According to r2SCAN meta-GGA, tenorite (CuO) has a spin magnetic moment of Cu of 0.58 μ_B. Experimentally, CuO (C2/c) has an ordered moment of 0.68 μB (for Cu, roughly, at a low temperature).

According to DFT (PBE), BaY2CuO5 in Pnma has a spin magnetic moment of Cu of 0.54 μ_B. Experimentally, it has an ordered moment of 0.55 μB (orthorhombic Pnma, for Cu, neutron diffraction).

At the r2SCAN0 level, BaCuB<sub>2</sub>O<sub>5</sub> in C2, no. 5 shows a spin magnetic moment of Cu of 0.79 μ_B.

At the HSE06 hybrid DFT level, triclinic CuWO<sub>4</sub> shows a spin magnetic moment of Cu of 0.77 μ_B. In the lab, it shows an ordered moment of 0.67 μB (triclinic cuproscheelite, for Cu).

At the vdW-DF2 level, Cu2O(SO4) in C2/m shows a spin magnetic moment of Cu of 0.52 μ_B. Experiment gives it an ordered moment of 0.86 μB (monoclinic dolerophanite, for Cu, 1.5 K, neutron powder diffraction).